Calculated properties

With r2SCAN meta-GGA, we obtain for tetragonal Al₂Ba₂O₅ (P4/mmm) (10 GPa) a cell volume per atom of 12.5 A^3/atom.

Calculations on rhombohedral IrO₁₂Y₆ (R3̄) (uniaxial strain ∥ [0001]: +3%) with GGA-PBEsol yield a cell volume per atom of 13.4 A^3/atom.

Calculations on ZrTiSe4 (P2/m) (-1% uniaxial strain along [010]) with r2SCAN+D3(BJ) yield a cell volume per atom of 23.5 A^3/atom. In the lab, unstrained ZrTiSe4 (P2/m) shows a volume of 23.13 Å³/atom (diffraction).

Calculations on trigonal LiMoO₄Rb (P31c) (+0.5% equibiaxial strain in (0001)) with GGA-PBEsol yield a cell volume per atom of 18.0 A^3/atom.

With r2SCAN meta-GGA, we obtain for orthorhombic Au₄GaNi (Cmmm) a cell volume per atom of 15.9 A^3/atom.

With GGA-PBEsol, we obtain for In2B2PSb3 (P-4m2) a cell volume per atom of 23.4 A^3/atom.

Calculations on orthorhombic Co₂MnNi₅ (Cmmm) with MACE-MPA-0 (machine-learned potential) yield a cell volume per atom of 11.2 A^3/atom.

With GGA-PBEsol, we obtain for hexagonal CoGeMn (P6̄2m) a cell volume per atom of 12.5 A^3/atom.

Calculations on orthorhombic Al₄CoNi₂Ru (Amm2) with PET-OMat-S (machine-learned potential) yield a cell volume per atom of 12.3 A^3/atom.

With PET-MAD-S 1.6 (machine-learned potential), we obtain for orthorhombic Ta₃W₁₃ (Amm2) (uniaxial strain ∥ [010]: -2%) a cell volume per atom of 16.1 A^3/atom.

With vdW-DF2, we obtain for monoclinic SSb₂SeTe (C2/m) a cell volume per atom of 32.3 A^3/atom.

Calculations on hexagonal Ga₂NiZr₆ (P6̄2m) with SevenNet-l3i5 (machine-learned potential) yield a cell volume per atom of 20.2 A^3/atom.